{"compound": "AlInTe3", "space_group": "Cc, #9", "method": "a model fitted to full electron-phonon transport (PBEsol, on bands fitted to HSE06's, with spin-orbit coupling)", "best power factor with holes, as a mean over directions, by a model fitted to full matrix elements [μW/(cm K²)]": 6.0, "best power factor with electrons, as a mean over directions, by a model fitted to full matrix elements [μW/(cm K²)]": 11}
{"compound": "YInO3", "space_group": "P63cm", "method": "strained cells' stresses (r2SCAN)", "longitudinal modulus, as AMSET was given it [GPa]": 244}
{"compound": "Mg2Si", "space_group": "Fm-3m", "system": "gap: HSE06, wavelength: 326, period: 90, width: 27, height: 134", "method": "Meep, on r2SCAN+rVV10 with the gap of HSE06", "wire-grid extinction ratio at 326 nm [dB]": 37.3, "wire-grid transmittance at 326 nm [%]": 72}
{"compound": "Ga2GeSe", "space_group": "I-42d, #122", "method": "AMSET without the carriers' screening of phonons (r2SCAN's bands fitted to HSE06's, with spin-orbit coupling)", "share of polar phonons in the pure crystal's scattering of holes at 600 K [%]": 88, "ratio of the best axis's peak power factor with holes at 600 K by AMSET to the worst axis's at that doping": 1.0, "peak power factor with holes at 600 K by AMSET along the best axis [μW/(cm K²)]": 45.5, "conductivity with 10¹⁹ holes per cm³ at 600 K by AMSET [S/cm]": 52, "mobility with 10¹⁹ holes per cm³ at 600 K by AMSET [cm²/(V s)]": 32}
{"compound": "CrTa7", "space_group": "R-3m, #166", "method": "DFT (r2SCAN)", "density [g/cm³]": 15.62, "energy above competing phases [meV/atom]": 66, "cohesive energy [eV/atom]": 7.34, "states at Fermi level [per eV per atom]": 1.02}
{"compound": "C3Ti2V", "space_group": "P-3m1, #164", "method": "DFT (r2SCAN)", "density [g/cm³]": 5.22, "energy above competing phases [meV/atom]": 15, "cohesive energy [eV/atom]": 6.98, "states at Fermi level [per eV per atom]": 0.35}
{"compound": "magnesium tetraboride (MgB4)", "space_group": "Pnma, #62", "method": "Boltzmann equation in r2SCAN", "share of the lattice thermal conductivity that is tunnelling between modes at 300 K by the Boltzmann equation in r2SCAN [%]": 3.96, "ratio of the lattice thermal conductivity in r2SCAN at 300 K in the best direction to that in the worst": 1.4, "lattice thermal conductivity in r2SCAN at 300 K in the worst direction [W/(m K)]": 12.25, "mean width of the phonons, as a share of their frequency, in r2SCAN at 300 K [%]": 1.1, "mean lattice thermal conductivity at 300 K by the Boltzmann equation in r2SCAN [W/(m K)]": 14.08}
{"compound": "Mg3Te2S", "space_group": "Cc", "method": "r2SCAN+rVV10", "lattice thermal conductivity along a at 300 K by the Boltzmann equation in r2SCAN [W/(m K)]": 7.56, "lattice thermal conductivity along b at 300 K by the Boltzmann equation in r2SCAN [W/(m K)]": 6.36, "lattice thermal conductivity along c at 300 K by the Boltzmann equation in r2SCAN [W/(m K)]": 7.44, "free path beyond which half of the heat is carried at 300 K by the Boltzmann equation in r2SCAN [nm]": 127.7, "mean lattice thermal conductivity with one isotope of each element at 300 K by the Boltzmann equation in r2SCAN [W/(m K)]": 7.33, "share of the heat-carrying phonons' scattering that is by four-phonon collisions at 300 K by the Boltzmann equation in r2SCAN [%]": 12.8}
{"compound": "double perovskite YNMO", "method": "hybrid DFT (HSE06)", "computed band gap [eV]": 3.0, "observed": "optical gap = 1.68 eV (assuming direct allowed transitions, at an unstated temperature, from a Tauc plot of absorption, on a polycrystal with some impurity phases)"}
{"compound": "Pb(C3H2O2N3)Br·H2O", "space_group": "Pna21, #33", "method": "hybrid DFT (HSE06)", "formation energy [eV/atom]": -0.6}
{"compound": "FSTb", "space_group": "P4/nmm, #129", "method": "DD-r2SCANH", "remark": "4f levels left out", "excess of the least direct gap over the band gap by DD-r2SCANH [eV]": 0.00}
{"compound": "Cr8Tc", "space_group": "R-3, #148", "method": "DFT (r2SCAN)", "volume [Å³/atom]": 13}
{"compound": "γ-magnesium orthogermanate", "method": "DFT (r2SCAN)", "density [g/cm³]": 4.39, "energy above competing phases [meV/atom]": -20, "cohesive energy [eV/atom]": 5.22, "observed": "density = 4.389 g/cm³ (spinel, single crystal, 298 K)"}
{"compound": "Li2Ni3Zn4", "space_group": "P-3m1, #164", "system": "(0001) face, NM calculation", "method": "DFT (r2SCAN)", "surface energy [J/m2]": 0.7}
{"compound": "Mo13W3", "space_group": "Amm2, #38", "method": "DFT (r2SCAN)", "volume [Å³/atom]": 16}
{"compound": "IrLa2O6", "space_group": "P21/c, #14", "method": "Meep, on r2SCAN with the gap of HSE06", "wire-grid extinction ratio at 248 nm [dB]": 3.5, "wire-grid transmittance at 248 nm [%]": 78}
{"compound": "Li3Pd4", "space_group": "R-3", "method": "phonons alone in r2SCAN, at 300 K", "mean free path of electrons at 300 K in r2SCAN, with any correction for spin-orbit coupling [nm]": 12.6, "phonon-limited resistivity at 300 K in r2SCAN, with any correction for spin-orbit coupling [μΩ cm]": 13.92}
{"compound": "Sc2GeN", "space_group": "P63/mmc", "method": "DFT (r2SCAN)", "ratio of the second-greatest to the greatest of the three principal plasma energies": 1, "share of sunlight that a flat surface absorbs [%]": 45, "transmittance of daylight through a film 10 nm thick [%]": 34, "plasmonic quality −ε1/ε2 at 633 nm": 0.15, "reflectance at 633 nm [%]": 53, "contrast of the reflectance between polarisations at 633 nm [points]": 31}
{"compound": "Sr4Zn3Ge", "space_group": "C2/m", "method": "DFT (r2SCAN)", "density [g/cm³]": 4.18, "energy above competing phases [meV/atom]": 33, "cohesive energy [eV/atom]": 2.28, "states at Fermi level [per eV per atom]": 0.56}
{"compound": "STeZn2", "space_group": "I-42d, #122", "system": "temperature: 300, bands: hse06, carriers: electrons, doping: 19", "method": "AMSET without the carriers' screening of phonons (r2SCAN's bands fitted to HSE06's, with spin-orbit coupling)", "mobility of electrons at 300 K by AMSET [cm²/(V s)]": 433, "mobility of electrons at 300 K by AMSET along the second-best axis [cm²/(V s)]": 416, "share of polar phonons in the pure crystal's scattering of electrons at 300 K [%]": 97, "rate at which polar phonons scatter electrons in the pure crystal at 300 K [per ps]": 24.9, "mobility with 10¹⁹ electrons per cm³ at 300 K by AMSET [cm²/(V s)]": 197, "conductivity with 10¹⁹ electrons per cm³ at 300 K by AMSET [S/cm]": 315}
{"compound": "CdCu2GeSTe3", "space_group": "Cm, #8", "method": "r2SCAN+rVV10", "lattice thermal conductivity along a at 300 K by the Boltzmann equation in r2SCAN [W/(m K)]": 4.24, "lattice thermal conductivity along b at 300 K by the Boltzmann equation in r2SCAN [W/(m K)]": 3.99, "lattice thermal conductivity along c at 300 K by the Boltzmann equation in r2SCAN [W/(m K)]": 3.75, "free path beyond which half of the heat is carried at 300 K by the Boltzmann equation in r2SCAN [nm]": 106.7, "mean lattice thermal conductivity with one isotope of each element at 300 K by the Boltzmann equation in r2SCAN [W/(m K)]": 3.91, "share of the heat-carrying phonons' scattering that is by four-phonon collisions at 300 K by the Boltzmann equation in r2SCAN [%]": 15.3}
{"compound": "Cl2Pm2S", "space_group": "R-3m, #166", "method": "DFT (r2SCAN)", "contrast of the reflectance between polarisations at 633 nm [points]": 8}
{"compound": "AsRhS", "space_group": "P213, #198", "method": "full matrix elements in PBEsol, on HSE06's bands", "hole mobility from full matrix elements [cm²/(V s)]": 370}
{"compound": "Sr2PtGa", "space_group": "Amm2", "method": "vdW-DF-cx", "density [g/cm³]": 6.53, "energy above competing phases [meV/atom]": 18, "states at Fermi level [per eV per atom]": 0.64}
{"compound": "AuO2Sr", "space_group": "C2/m, #12", "system": "temperature: 300, carriers: electrons, doping: 19", "method": "DFT (r2SCAN)", "mobility of electrons at 300 K by AMSET along the second-best axis [cm²/(V s)]": 17, "share of polar phonons in the pure crystal's scattering of electrons at 300 K [%]": 100, "rate at which polar phonons scatter electrons in the pure crystal at 300 K [per ps]": 128.9, "mobility with 10¹⁹ electrons per cm³ at 300 K by AMSET [cm²/(V s)]": 36, "conductivity with 10¹⁹ electrons per cm³ at 300 K by AMSET [S/cm]": 57, "peak power factor with electrons at 300 K by AMSET along the best axis [μW/(cm K²)]": 18.7}
{"compound": "Bi6WO12", "space_group": "R-3", "method": "r2SCAN+rVV10", "volume [Å³/atom]": 15}
{"compound": "GeAsN3", "space_group": "P21", "method": "hybrid DFT (HSE06)", "lattice thermal conductivity along a at 300 K by the Boltzmann equation in HSE06 [W/(m K)]": 47.14, "lattice thermal conductivity along b at 300 K by the Boltzmann equation in HSE06 [W/(m K)]": 50.26, "lattice thermal conductivity along c at 300 K by the Boltzmann equation in HSE06 [W/(m K)]": 43.73, "free path beyond which half of the heat is carried at 300 K by the Boltzmann equation in HSE06 [nm]": 225.7, "mean lattice thermal conductivity with one isotope of each element at 300 K by the Boltzmann equation in HSE06 [W/(m K)]": 47.83, "share of the heat-carrying phonons' scattering that is by four-phonon collisions at 300 K by the Boltzmann equation in HSE06 [%]": 6.4}
{"compound": "NiTe2V", "space_group": "Pmna, #53", "method": "r2SCAN+rVV10", "remark": "only rough, in a semimetal", "ratio of the second-greatest to the greatest of the three principal plasma energies": 0.64}
{"compound": "AcHgIn", "space_group": "C2/m, #12", "method": "the Boltzmann equation for a metal (r2SCAN, scaled by Ziman's formula, with PBEsol's spin-orbit correction)", "phonon-limited resistivity at 77 K by Ziman's formula in r2SCAN, with any correction for spin-orbit coupling [μΩ cm]": 16.47}
{"compound": "N2TaZr3", "space_group": "P4/nmm, #129", "method": "DFT (r2SCAN)", "density [g/cm³]": 8.76, "energy above competing phases [meV/atom]": 53, "cohesive energy [eV/atom]": 7.06, "states at Fermi level [per eV per atom]": 0.36}
{"compound": "GeN4SiZn2", "space_group": "P21, #4", "method": "a photodiode's simulation (drift-diffusion, with HSE06's gap and AMSET on r2SCAN's bands)", "bandwidth-efficiency product [GHz]": 0.00, "quantum efficiency at 405 nm [%]": 0.00}
{"compound": "Cs2MnTe2", "space_group": "Ibam, #72", "system": "(010) face", "method": "DFT (r2SCAN)", "surface energy [J/m2]": 0.1}